Calculated properties

* ordered ZnS₀.₅Se₀.₅ [P3m1, #156]: LDA (remark: without LO-TO splitting) ω_max(Γ) 361 cm^-1
* GeSi3 [P3m1], at 0.5 GPa: PBEsol (remark: without LO-TO splitting) ω_max(Γ) 493 cm^-1; vs measured: Si0.75Ge0.25 (diamond-type random alloy, Fd-3m): highest zone-centre phonon 502 cm⁻¹ (film, 300 K, Raman scattering)
* strontium stannate (SrSnO₃) [Imma, #74], (001) in-plane biaxial strain of -1.5%: PET-OMat-S (machine-learned potential) (remark: without LO-TO splitting) ω_max(Γ) 719 cm^-1
* cesium peroxide (CsO) [Immm, #71]: PET-MAD-S 1.6 (machine-learned potential) (remark: without LO-TO splitting) ω_max(Γ) 831 cm^-1; vs measured: highest zone-centre phonon 742.5 cm⁻¹ (powder, Raman)
* ZrTi [Pm-3m], at 10 GPa: EAM (force field) (remark: without LO-TO splitting) ω_max(Γ) 260 cm^-1
* CoPdSi₂ [P2₁, #4]: SevenNet-0 (machine-learned potential) (remark: without LO-TO splitting) ω_max(Γ) 358 cm^-1
* ordered Hg₀.₅Zn₀.₅Se [P3m1, #156]: PBE (remark: without LO-TO splitting) ω_max(Γ) 196 cm^-1
* KYZr₂O₆ [Amm2, #38]: PBE (remark: without LO-TO splitting) ω_max(Γ) 741 cm^-1
* 4H-copper: PET-OMat-S (machine-learned potential) (remark: without LO-TO splitting) ω_max(Γ) 246 cm^-1
* cubic barium disilicide [P4₁32, #213]: PET-OMat-S (machine-learned potential) (remark: without LO-TO splitting) ω_max(Γ) 330 cm^-1; vs measured: BaSi2 (orthorhombic, Pnma): highest zone-centre phonon 486 cm⁻¹ (film, Raman microscopy)
* Ti2Ag [I4/mmm], on the lattice of Zr2Ag: LDA (remark: without LO-TO splitting) ω_max(Γ) 227 cm^-1
* Li6Cl5I [Cmmm]: PET-OMat-S (machine-learned potential) (remark: without LO-TO splitting) ω_max(Γ) 384 cm^-1
* Ba₃NbTi₂O₉ [P4/mmm, #123]: SevenNet-0 (machine-learned potential) (remark: without LO-TO splitting) ω_max(Γ) 482 cm^-1
* D022 NbAl3 [I4/mmm], +3.6% uniaxial strain along [001], other dimensions held: SevenNet-0 (machine-learned potential) (remark: without LO-TO splitting) ω_max(Γ) 320 cm^-1
* Ga2Al3Sb5 [C2]: PBEsol (remark: without LO-TO splitting) ω_max(Γ) 310 cm^-1
* ordered CdS₀.₅Te₀.₅ [P4̄m2, #115]: PBE (remark: without LO-TO splitting) ω_max(Γ) 218 cm^-1